Mo4S5SeTe2 (P3m1) (at 4 GPa) was studied in PBE+D3(BJ), where its cell volume per atom equals 17.9 Å³/atom. Within DFT (PBEsol), the lead mercury zinc telluride PbHg2ZnTe4 (Pmm2) is found to have a cell volume per atom of 35.1 Å³/atom. ordered Mg0.2Zn0.8O (I-4) (+1% biaxial strain in the (001) plane) was studied in DFT (PBEsol), where its cell volume per atom equals 11.9 Å³/atom. YNbCoZn (Amm2) was studied in DFT (PBE), where its cell volume per atom equals 18.2 Å³/atom. Within MACE-MPA-0 (machine-learned potential), Li2PdI6 (I4/mmm) (remark: doubtful: it relaxed to a cell whose proportions differ from the given one's by over 8%) is found to have a cell volume per atom of 35.6 Å³/atom. Within PET-MAD-S 1.6 (machine-learned potential), AlGa2P2As (P3m1) is found to have a cell volume per atom of 21.1 Å³/atom. intermetallic ZrAg (Pm-3m) was studied in DFT (PBEsol), where its cell volume per atom equals 19.5 Å³/atom. In experiments on ZrAg (P4/nmm), the volume is 19.85 Å³/atom (diffraction). Within vdW-DF-cx, Ge2C (I-4m2) is found to have a cell volume per atom of 15.5 Å³/atom.